DFT results

| formula | space group | functional | net spin moment [μB per atom] | measured |
|---|---|---|---|---|
| LiFe₃Co₃P₄ | No. 187 | r2SCAN | 0.00 | - |
| Pd₃Sc₂S₆ | No. 217 | r2SCAN+rVV10 | 0.00 | - |
| Rb2SrBeH6 | P21 | r2SCAN | 0.00 | - |
| CuNi₂O₄ | No. 15 | r2SCAN+U | 0.00 | - |
| FePt6Cu | Fm-3m | r2SCAN | 0.56 | FePt6Cu (alloy, Pm-3m): saturation moment per atom 0.5125 μB (5 K, SQUID magnetization at 5 T) |
| FeCo2 | P-3m1 | r2SCAN | 2.19 | - |
| Pd₅Si₂F₂ | No. 1 | r2SCAN | 0.00 | - |
| AlPO₄ | No. 121 | r2SCAN | 0.00 | - |
| GaNbO2 | Pm | r2SCAN | 0.00 | - |
| La₂Ni₂O₅ | No. 15 | r2SCAN+U | 0.00 | - |
| LiHgTe₂ | No. 166 | r2SCAN+rVV10 | 0.00 | - |
| Ti₃H₂Se₃ | No. 189 | r2SCAN | 0.20 | - |